DFT results

compound & symmetry & case & functional & remark & result & measured \\
\hline
zinc-blende SiGe & - & (110) biaxial strain, ε = +1.2% & PW91 & - & theoretical smallest direct gap 1.339 eV & - \\
Sn2CGe & P3m1 & - & DFT-LDA & doubtful: it includes the strain energy of another functional's geometry & formation energy 0.7 eV per atom & - \\
NaScSi2O6 & C2/c & - & GGA-PBEsol & - & volume 12 Å³ per atom & volume = 11.38 Å³/atom (diffraction) \\
Hf2TiNb4N7 & Imm2 & - & PET-MAD-S 1.6 (machine-learned potential) & - & volume 11 Å³ per atom & - \\
WNbSe4 & P-6m2 & - & rev-vdW-DF2 & - & density of states within about 0.2 eV of the Fermi level 0.484 states/eV per atom & - \\
Heusler Co2FeSn & Fm-3m & - & WC & - & largest spin moment on one atom 2.730 μB & - \\
AgAl & R-3m & uniaxially strained by +2.4% along [0001] & r²SCAN & - & volume 17 Å³ per atom & - \\
GeSnS2Se2 & - & two-dimensional crystal, uniaxial Δa/a_0 = +1.2%, with a the shortest lattice vector & r²SCAN & - & hole mass (harmonic mean over directions) 0.472 m_e; energy relative to the unstrained cell 1.093 meV/atom; uniaxial stress, positive in tension 0.814 N/m & - \\